First-principles data

Calculations on sodium hexafluoroscandate (Na3ScF6) (space group P21/c, monoclinic) ((001) plane strained biaxially by +2%) with PBEsol yield a lattice constant a of 5.684 angstrom, a b lattice parameter of 5.928 angstrom, a unit-cell edge length c of 9.695 angstrom, a calculated density of 2.816 g cm⁻³, a mean distance to the closest neighbouring atom of 2.107 angstrom and a shortest Sc nearest-neighbour distance of 2.017 angstrom. Experiment gives Na3ScF6 (P21/c) a = 5.595 Å (single crystal, single-crystal X-ray diffraction, on the paper's own axes). Experiment gives unstrained Na3ScF6 (β, P21/c) a density of 2.87 g/cm³ (X-ray density, X-ray diffraction).
Calculations on cubic GeTe with HSE06 (remark: doubtful: the step to a band edge, which was taken from another method's bands, may not hold here) yield a calculated minimum direct band gap of 0.528 eV.
With PBE+D3(BJ), we obtain for Sn<sub>3</sub>HfS<sub>7</sub>Se (space group Pm) (+1% uniaxial deformation along [100]) a maximum distance from S to its first-shell neighbors of 2.712 angstrom and an average strain perpendicular to the loading direction of -0.249 %.
Calculations on MoPt2-type Pt<sub>2</sub>V (under biaxial strain of +2.4% in the (100) plane) with LAK yield a calculated electronic band gap of 0.0 eV.